DFT results

RPBE run on Ni2TiIn (Fm-3m), compare: mixture finished: V_RPBE = 14.78 Å3/atom, ΔE_f (RPBE) = -0.321 eV per atom [experiment: formation enthalpy -114 kJ/mol (298 K, direct reaction calorimetry)]
RPBE run on InNi3 (#221), compare: mixture finished: V_RPBE = 13.52 Å3/atom, ΔE_f (RPBE) = -0.029 eV per atom, largest atomic magnetic moment calculated with the RPBE functional = 0.28 μB [experiment: InNi3 (P63/mmc): formation enthalpy -47.1 kJ/mol, or -0.122 eV per atom (at 298 K)]
RPBE run on Zr2CS MAX phase (#194), compare: mixture finished: V_RPBE = 15.77 Å3/atom, ΔE_f (RPBE) = -1.306 eV per atom [experiment: volume 15.12 Å³/atom (diffraction)]
RPBE run on Co2Ge (#62), compare: mixture finished: V_RPBE = 11.93 Å3/atom, ΔE_f (RPBE) = -0.091 eV per atom, largest atomic magnetic moment calculated with the RPBE functional = 0.93 μB
RPBE run on HgCo2S4 (Fd-3m), compare: mixture finished: V_RPBE = 17.91 Å3/atom, ΔE_f (RPBE) = -0.191 eV per atom
RPBE run on BiCuCa (#194), compare: mixture finished: V_RPBE = 26.54 Å3/atom, ΔE_f (RPBE) = -0.469 eV per atom
RPBE run on X2-Sc2SiO5, compare: mixture finished: V_RPBE = 12.39 Å3/atom, ΔE_f (RPBE) = -3.092 eV per atom
RPBE run on InY3N (#221), compare: mixture finished: V_RPBE = 22.99 Å3/atom, ΔE_f (RPBE) = -0.938 eV per atom
RPBE run on ZrSi2O6 (#15), compare: mixture finished: V_RPBE = 13.59 Å3/atom, ΔE_f (RPBE) = -2.814 eV per atom
RPBE run on Ca2LiSi2 (#12), compare: mixture finished: V_RPBE = 23.24 Å3/atom, ΔE_f (RPBE) = -0.403 eV per atom
RPBE run on YGa2 (P6/mmm), compare: elements finished: V_RPBE = 21.77 Å3/atom, ΔE_f (RPBE) = -0.637 eV per atom [experiment: volume 21.05 Å³/atom (diffraction), formation enthalpy -204 kJ/mol (give or take 0.024, by direct synthesis calorimetry)]
RPBE run on Zr2Ge (#140), compare: mixture finished: V_RPBE = 20.55 Å3/atom, ΔE_f (RPBE) = -0.717 eV per atom
RPBE run on rock-salt HfN (#225), compare: structure finished: V_RPBE = 11.96 Å3/atom, ΔE_f (RPBE) = -1.464 eV per atom [experiment: volume 11.53 Å³/atom (diffraction), formation enthalpy -88.24 kcal/mol (cubic)]
RPBE run on Ti5ZrN6 (#12), compare: mixture finished: V_RPBE = 10.23 Å3/atom, ΔE_f (RPBE) = -1.495 eV per atom
RPBE run on VHfSi (#129), compare: elements finished: V_RPBE = 16.36 Å3/atom, ΔE_f (RPBE) = -0.710 eV per atom
RPBE run on MgBa2Te3 (#62), compare: mixture finished: V_RPBE = 39.93 Å3/atom, ΔE_f (RPBE) = -1.489 eV per atom